formula  symmetry  case  observed  theory  result
MgNi2O4  #88  indium substituting for magnesium, 1 in 4  -  PBE  lattice constant a 5.963 Å; lattice constant c 8.254 Å; mean distance from the doped site to its 4 nearest neighbours 2.074 Å; change in volume per atom 2.686 %
IrCoSi4  #166  -  -  PBEsol  lattice constant a 3.846 Å; lattice constant c 19.46 Å
stishovite (SiO2)  #136  -  optical gap = 8.75 eV (single crystal, 290 K, optical absorption threshold)  HSE06@PBE  computed band gap 7.69 eV
zinc-blende ZnS  #216  -  band gap = 3.6 eV (β, 0 K)  r²SCAN+D3(BJ)  computed smallest direct gap 2.804 eV